SCAN run on L1₂-ordered AgPt₃ (remark: doubtful) finished: density of states within about 0.2 eV of the Fermi level = 0.838 states/eV per atom
HSE run on V5Ru (Cmmm) finished: density of states within about 0.2 eV of the Fermi level = 0.669 states/eV per atom
GGA-PBEsol run on Sr3CaNi4C4 (I-42m) finished: formation energy = 0.10 eV per atom
r2SCAN0 run on M'-type gadolinium orthotantalate, biaxial ε∥ = +2%, (001) plane finished: net magnetic moment = 1.17 μB per atom [measured: unstrained GdTaO4 (C2/c): saturation moment per atom 1.147 μB (powder, saturating magnetisation at 2 K and 9 T)]